WMoS₃Se (Cm, no. 8), neutral molybdenum-site vacancy (V_Mo), calculated in a cell of 36 atoms by rVV10 → calculated width of the largest electronic gap close to EF 0.605 eV, calculated highest occupied to lowest unoccupied eigenvalue gap 0.000 eV
Ni₂AuGa (P4/mmm, no. 123), zinc at the gallium position (Zn_Ga), 1/8 substitution by r2SCAN meta-GGA → substitution energy 0.41 eV
Ti₂TaB₆ (P3̄1m, no. 162), neutral boron-site vacancy (V_B), calculated in a cell of 27 atoms by r²SCAN+SOC → electronic density of states near the Fermi level (within about 0.4 eV) 0.149 states/eV per atom
YbIr (Pm3̄m, no. 221), (110) face, 13.9 Å slab by DFT (PBEsol) → electron work function 3.63 eV
BaNi₃Zn₂ (P6/mmm, no. 191) by r2SCAN meta-GGA → electronic density of states near the Fermi level (within about 0.4 eV) 0.480 states/eV per atom
tetragonal CsAgCl₂, (100) face, 5.0 Å slab by HSEsol → calculated band gap Eg 4.19 eV [measured: bulk CsAgCl2 (Cmcm): optical gap 4.17 eV (powder, UV-vis spectrum)]
wolframite-type GaTaO₄ (P2/c, no. 13) by DFT-LDA (remark: doubtful: it includes the strain energy of another functional's geometry) → ΔHf -2.83 eV atom⁻¹
Ta3V3SiGe2 (P-62m) by PBEsol+SOC → magnetic moment per atom 0.30 Bohr magnetons per atom
IrCo₁₁ (P6̄m2, no. 187), rhodium at the cobalt position (Rh_Co) (site 3 of 6), dopant: Rh, 3.03% by DFT (PBEsol) → a-axis length 2.517 angstrom, cell length c 23.96 angstrom, average bond length at the dopant site (12 nearest neighbors) 2.509 angstrom, volumetric strain based on volume per atom 0.944 %
GeSi₄C₄Sn (Cm, no. 8), gallium at the germanium position (Ga_Ge), 1/5 substitution by DFT-LDA (remark: doubtful: it includes the strain energy of another functional's geometry) → substitution energy -0.20 eV
Ti₄WAl₂C₃ (R3m, no. 160), neutral titanium-site vacancy (V_Ti) (site 4 of 4), calculated in a cell of 40 atoms by r²SCAN+SOC → electronic density of states near the Fermi level (within about 0.4 eV) 0.366 states/eV per atom
Ti₂TaRu₄Al (R3m, no. 160) by DFT (PBEsol) → electronic density of states near the Fermi level (within about 0.4 eV) 0.179 states/eV per atom